Task: estimate the PBE result for SbAuPdSn in P3m1.
Answer: average volume per atom 22.8 A^3/atom

Q: What does PBEsol give for YZn5 in P6/mmm?
A: The a-axis length is 5.223 Å, the c lattice constant is 4.126 Å, the D_calc is 7.083 g/cm^3 and the average nearest-neighbor distance ⟨dNN⟩ is 2.632 Å.
In the lab, it shows a = 5.185, c = 4.382 Å (diffraction).

Task: estimate the HSE06@PBE result for cubic SrF2 (-1.5% biaxial strain in the (110) plane).
Answer: calculated lowest direct bandgap 9.236 eV

Task: estimate the revPBE result for hcp Ag in P63/mmc (+3% uniaxial strain along [1-100]) (remark: without LO-TO splitting).
Answer: top zone-centre optical mode 168 1/cm